Computed values

Crystal & Space group & Case & Functional & Remark & Result & experimental value \\
\hline
NbAgSi₂ & No. 129 & - & r²SCAN & - & density of states within about 0.2 eV of the Fermi energy 0.230 states/eV per atom; Voigt–Reuss–Hill shear modulus 81.84 GPa; Hill-averaged Young's modulus 208.4 GPa; stiffness matrix element C11 257.4 GPa; stiffness matrix element C12 161.3 GPa; stiffness matrix element C13 86.19 GPa & - \\
Ti₂Mo₅Co & No. 47 & [100] axis strained uniaxially by +3% & GGA-PBEsol & - & density of states within about 0.2 eV of the Fermi energy 0.796 states/eV per atom; spin polarization around the Fermi energy 8.26 %; maximum local spin moment 0.856 μB; strain-induced change in total energy 10.82 meV/atom; stress along the uniaxial loading direction (positive for tension) 7.627 GPa & - \\
CrSO₄ & No. 15 & - & WC & - & maximum local spin moment 3.406 μB & - \\
In₂SnS₄ & No. 63 & - & MS-B86bl & doubtful: it includes the strain energy of another functional's geometry & ΔEf -0.39 eV per atom & - \\
Sc₄AgNi₂Cd & No. 166 & - & GGA-PBEsol & - & ΔEf -0.33 eV per atom & - \\
TaWB & P4/mbm & - & GGA-PBEsol & - & cell volume per atom 12.7 Å3/atom & - \\
Hg₃Mg₅S₇Se & No. 156 & +2% biaxial strain parallel to (0001), zero out-of-plane strain & r²SCAN & - & directional harmonic mean hole mass ⟨1/mh*⟩⁻¹ 0.416 m_e; strain-induced change in total energy 7.707 meV/atom; average in-plane stress (σxx + σyy)/2 (tensile > 0) 2.492 GPa & - \\
BaPdPO₆ & No. 149 & - & GGA-PBEsol & - & Voigt–Reuss–Hill shear modulus 46.52 GPa; Hill-averaged Young's modulus 123.0 GPa; stiffness matrix element C11 224.2 GPa; stiffness matrix element C12 108.4 GPa; stiffness matrix element C13 63.91 GPa; stiffness matrix element C33 151.2 GPa & - \\
Cu₄SiGeTe₆ & No. 8 & (100) biaxial strain, ε = -2.4% & MS-PBEl & - & density of states within about 0.4 eV of the Fermi energy 0.218 states/eV per atom & - \\
Zr₂Co₂Ni & No. 71 & - & GGA-PBEsol & - & density of states within about 0.2 eV of the Fermi energy 1.149 states/eV per atom & - \\
Cu2ZnSnS3Se & Cc & +2% biaxial strain in the (001) plane & r²SCAN & - & cell volume per atom 21.2 Å3/atom & - \\
NaLiMoO₄ & No. 82 & - & evGW0@r2SCAN & - & computed minimum direct band gap 8.059 eV & - \\
BaAg₂GeS₃Se & No. 4 & (100) biaxial strain, ε = -3% & r²SCAN & - & strain-induced change in total energy 9.272 meV/atom; average in-plane stress (σxx + σyy)/2 (tensile > 0) -1.960 GPa & - \\
Ca₂Nb₂O₇ & No. 12 & (001) biaxial strain, ε = +2% & HSE & - & computed energy band gap 5.62 eV & unstrained Ca2Nb2O7 (phase not stated): band gap 4.3 eV (powder) \\
NaLi₂AcP₂ & No. 164 & - & r²SCAN & - & directional harmonic mean hole mass ⟨1/mh*⟩⁻¹ 0.455 m_e & - \\
V2MoSi2 & P4/mbm & - & PET-OMat-S (machine-learned potential) & - & cell volume per atom 13.6 Å3/atom & - \\
Nb₆V₇ & No. 166 & - & GGA-PBEsol & - & cell volume per atom 15.3 Å3/atom & - \\
Ir₄Mn & No. 166 & - & PBEsol+DMFT & not the ground state & largest persistent d-electron local moment in the paramagnet 3.275 μB; largest instantaneous d-electron local moment 3.517 μB & - \\
FrKNaSb & No. 164 & - & PET-MAD-S 1.6 (machine-learned potential) & - & Voigt–Reuss–Hill shear modulus 9.40 GPa; Hill-averaged Young's modulus 21.93 GPa; stiffness matrix element C11 25.62 GPa; stiffness matrix element C12 6.55 GPa; stiffness matrix element C13 1.54 GPa; stiffness matrix element C33 28.10 GPa & - \\
HfMo2C2 & R-3m & - & MACE-MPA-0 (machine-learned potential) & - & Voigt–Reuss–Hill shear modulus 105.6 GPa; Hill-averaged Young's modulus 279.1 GPa; stiffness matrix element C11 454.5 GPa; stiffness matrix element C12 148.4 GPa; stiffness matrix element C13 173.6 GPa; stiffness matrix element C33 437.3 GPa & - \\
Pd12AuSn3 & P4/mmm & - & MACE-MPA-0 (machine-learned potential) & - & lowest optical phonon frequency at Γ (imaginary shown as negative) 46.12 1/cm & - \\
MgGeP₂ & No. 122 & at 6 GPa & GGA-PBEsol & - & cell volume per atom 20.4 Å3/atom & - \\
Pb2FeTaO6 & Pmm2 & -1% uniaxial strain along [001] & r²SCAN & not the ground state & maximum local spin moment 4.123 μB & unstrained Pb2FeTaO6 (alloy, R3m): ordered moment 3.08 μB (for Fe, 10 K, neutron powder diffraction) \\
Li2HgSiSe3Te & Cc & - & HSE & - & computed energy band gap 1.88 eV & - \\